Calculated properties

Formula & Symmetry & Method & Remark & ΔH$_{f}$ [eV/atom] & measured \\
\hline
silver antimonide AgSb & No. 156 & PET-OMat-S (machine-learned potential) & doubtful: it relaxed to a cell whose proportions differ from the given one's by over 8% & 0.17 & - \\
CdZnSe2 & P-4m2 & PET-MAD-S 1.6 (machine-learned potential) & - & -0.81 & - \\
LaZn$_{5}$ intermetallic & No. 191 & DFT-PBE & - & -0.32 & formation enthalpy = -188 kJ/mol (give or take 0.039, at 298 K, by solution calorimetry in tin) \\
titanium silicide TiSi$_{2}$ & No. 140 & DFT-PBE & doubtful: it includes the strain energy of another functional's geometry & -0.01 & TiSi2 (Fddd): formation enthalpy = -170 kJ/mol (give or take 0.029, by high-temperature calorimetry) \\
MoHfCN & No. 156 & PW91 & - & -0.65 & - \\
tetragonal VLaO$_{4}$ & - & DFT (LDA) & - & -3.34 & - \\
titanium tantalum carbide TiTaC$_{2}$ & No. 166 & DFT-PBE & - & -0.83 & - \\
TiS2 & Pbcn & MACE-MPA-0 (machine-learned potential) & - & -1.16 & TiS2 (α, P-3m1): formation enthalpy = -97.3 kcal/mol (298 K) \\